DFT results

Compound, Symmetry, Case, Theory, Remark, Result, experimental value
AlPtSr2, "R3m, No. 160", uniaxial strain ε = +2% along [11-20], HSE06 hybrid DFT, doubtful, elastic strain energy 1.761 meV/atom, -
Li2Pb, "Cmcm, No. 63", -, HSE06 hybrid DFT, -, average volume per atom 20.3 A^3/atom, -
NaSe2F2, C2/m, -, HSE06 hybrid DFT, -, Debye temperature from elastic constants 222.0 K, -
AgAl6CuNb4, "C2/m, No. 12", -, MACE-MPA-0 (machine-learned potential), -, G_Hill 69.61 GPa; VRH-averaged elastic modulus E 180.7 GPa; ν_VRH 0.298; longitudinal wave speed cL in a polycrystal 6.307 km/s; transverse sound velocity vt of the polycrystalline aggregate 3.382 km/s; Debye temperature from elastic constants 446.0 K, -
Si4TaTi2Zr, "Pm, No. 6", -, GGA-PBEsol, -, resistivity ρ at 300 K 32.2 μΩ-cm, -
Mg2ZnC3N6, C2/m, -, r2SCAN meta-GGA, -, electron effective mass 0.95 mₑ, -
CoPdAg2In, P3m1, -, GGA-PBEsol, -, "near-Fermi-level density of states (DOS, window half-width ≈ 0.2 eV) 1.065 states/eV per atom; spin polarization around the Fermi energy -63.55 %; G_Hill 18.92 GPa; VRH-averaged elastic modulus E 53.77 GPa; elastic stiffness constant C11 145.9 GPa; elastic stiffness constant C12 115.7 GPa", -
MnP-type tungsten monophosphide, "Pnma, No. 62", -2% (010) biaxial strain, r2SCAN meta-GGA, -, average volume per atom 14.2 A^3/atom, unstrained WP (Pnma): volume 14.39 Å³/atom (diffraction)
MgCdZn2S4, Cm, -, r2SCAN meta-GGA, -, mean Cd–neighbor distance (4 nearest neighbors) 2.524 angstrom; mean Mg–neighbor distance (4 nearest neighbors) 2.448 angstrom, -
ScSr2, "I4/mmm, No. 139", -, MACE-MPA-0 (machine-learned potential), -, elastic stiffness constant C44 18.84 GPa; ν_VRH 0.292; longitudinal wave speed cL in a polycrystal 3.427 km/s; transverse sound velocity vt of the polycrystalline aggregate 1.857 km/s; Debye temperature from elastic constants 178.2 K, -
ordered InAs0.6Sb0.4, "Imm2, No. 44", -, PET-MAD-S 1.6 (machine-learned potential), -, E_form -0.31 eV atom⁻¹, -
CuNiTi, "I4mm, No. 107", -, HSE06 hybrid DFT, "doubtful: the k-mesh, or the interpolation on it, may be too coarse", "near-Fermi-level density of states (DOS, window half-width ≈ 0.2 eV) 0.305 states/eV per atom; average electron speed at the Fermi level 5.223 10⁵ m/s", -